DFT results

At the BEEF-vdW level, the (100) tetragonal Au3Ni4 surface [I4/mmm] (6.9 Å film) shows a calculated electronic band gap of 0.00 eV.
As measured, bulk NbS3 (P-1) has a band gap of 1.0 eV (photoconduction edge). According to GAM, a freestanding sheet of NbS3-I (2 layers) has a calculated electronic band gap of 0.55 eV.
At the HSE06 level, the (001) monoclinic MnO5Se2 surface [C2/c] (10.2 Å film) shows a calculated electronic band gap of 3.78 eV.
At the HSE03 level, the (100) tetragonal CuRh3 surface [I4/mmm] (5.6 Å film) shows a calculated electronic band gap of 0.00 eV.